DFT (LDA) gives BC$_2$N (space group Pmm2) (-2.25% biaxial strain in the (100) plane) a calculated bandgap of 1.73 eV. When unstrained BC2N (phase not stated) is measured, the band gap is 2.1 eV (indirect, high-resolution EELS). HSE06@PBE gives aluminum arsenide a calculated bandgap of 2.14 eV. In experiments on it, the band gap is 2.16 eV. GW (G0W0@PBEsol) predicts that MgO (space group Fm-3m) has a calculated bandgap of 6.92 eV. When it is measured, the band gap is 7.67 eV (ground-state structure, not zinc-blende; at Γ). DFT-PBE predicts that Nb$_2$LaKO$_6$ (space group P4/mmm) (-0.5% biaxial strain in the (100) plane) has a calculated bandgap of 0.00 eV. GW (G0W0@LDA) gives B1 rubidium chloride a calculated bandgap of 7.67 eV. Experiment gives it a band gap of 8.5 eV. DFT-PBEsol predicts that SiPdGe (space group P31m) has a calculated bandgap of 0.00 eV. PBE0 gives Be$_4$CdS$_5$ (space group R3m) a calculated bandgap of 3.61 eV. HSE06@PBE predicts that ordered Ge$_{1.5}$Si$_{1.5}$N$_4$ (space group R$\bar{3}$m) (+1.2% uniaxial strain along [0001]) has a calculated bandgap of 3.81 eV. DFT-PBEsol gives Cu$_2$CN$_2$ (space group I4/mmm) a calculated bandgap of 0.29 eV. DFT-PBE gives Sb$_2$S$_2$Te (space group I4/mmm) (at 8 GPa) a calculated bandgap of 0.00 eV. DFT-PBEsol predicts that CdPb3Te4 (space group Pm-3m) (+2.4% biaxial strain in the (001) plane) has a calculated bandgap of 0.00 eV. GW (G0W0@PBE) predicts that tausonite (strontium titanium oxide) (+0.5% uniaxial strain along [001]) has a calculated bandgap of 3.17 eV. As measured, unstrained SrTiO3 (Pm-3m) has a band gap of 3.2 eV (298 K). DFT-PBE gives Au$_2$Ag (space group Immm) (-3% biaxial strain in the (001) plane) a calculated bandgap of 0.00 eV. DFT-r2SCAN gives PbSnCa$_4$O$_8$ (space group P2/m) (-3% biaxial strain in the (100) plane) a calculated bandgap of 2.60 eV. DFT (LDA) gives VTiI$_6$ (space group P$\bar{3}$1m) (+1% uniaxial strain along [0001]) a calculated bandgap of 0.00 eV. DFT (LDA) predicts that ordered CuS$_{0.875}$Se$_{0.125}$ (space group P3m1) has a calculated bandgap of 0.00 eV.